Calculated properties

IrBa$_{2}$Rb$_{2}$O$_{6}$ (space group #12)
functional: hybrid DFT (HSE06)
calculated smallest direct gap: 2.23 eV

Zn2Mo3O8 (space group P63mc)
functional: GW (G0W0 from r2SCAN)
calculated smallest direct gap: 2.93 eV
Z factor at the valence band edge: 0.76
CBM quasiparticle weight Z: 0.74
calculated SOC-corrected band gap: 2.90 eV
calculated lowest direct energy gap with spin–orbit effects: 2.93 eV
expt.: smallest direct gap 1.9 eV (single crystal, photoelectrochemical photocurrent spectrum), band gap 1.75 eV (polar hexagonal A2Mo3O8 (kamiokite type), single crystal, optical transmittance)